Simulation summary

Compound  Space group  Case  Functional  Remark  Result  experimental value
Ir2Si  Fm-3m  -  r²SCAN-L  -  formation energy -0.46 eV per atom  -
α-CF4  C2/c  pressure: 2 GPa  rVV10  doubtful  hole effective mass (harmonic mean over directions) 6.213 m_e  -
Ru3PtNi2  P3m1  -  GGA-PBEsol  doubtful  magnetocrystalline anisotropy energy (positive for an easy axis) 0.060 meV per atom; E_MCA/V (easy axis positive) 0.749 MJ/m³  -
C14H14I2N2OZn  P-1  -  r²SCAN+D3(BJ)  -  volume 12.3 Å³ per atom  -
B2 CuZr  -  -  GGA-PBEsol  -  formation energy -0.11 eV per atom  -
Sr2CaCoS6  P2_1/c  in the ferromagnetic phase  GGA-PBEsol  -  volume 21.0 Å³ per atom  -
Ni  Pm-3n  -  PBEsol+SOC  -  near-Fermi-level density of states (DOS, window half-width ≈ 0.2 eV) 2.033 states/eV per atom; maximum spin magnetic moment on a single atom 0.590 Bohr magnetons; magnitude of the largest atomic orbital magnetic moment 0.075 Bohr magnetons  Ni (Fm-3m): ordered moment = 0.62 μB (for Ni, neutron scattering)
Ir3Co  C2/m  spins 120° spiral  vdW-DF2  -  magnetization M 0.00 μB/atom  -
SrVF6  R-3m  -  r²SCAN  -  formation energy -3.60 eV per atom  -
In2Ga4PSb5  P3m1  -  PET-MAD-S 1.6 (machine-learned potential)  -  frequency of the lowest Γ-point optical mode (negative values denote imaginary frequencies) 25.60 cm-1  -
Ti5Cu4Pt  P4/mmm  -  r²SCAN  -  near-Fermi-level density of states (DOS, window half-width ≈ 0.2 eV) 0.716 states/eV per atom; spin polarisation of the electronic states near the Fermi level 2.62 %; maximum spin magnetic moment on a single atom 0.712 Bohr magnetons  -
Ni3GeTe2  P6_3/mmc  -  LDA  -  near-Fermi-level density of states (DOS, window half-width ≈ 0.4 eV) 0.585 states/eV per atom  -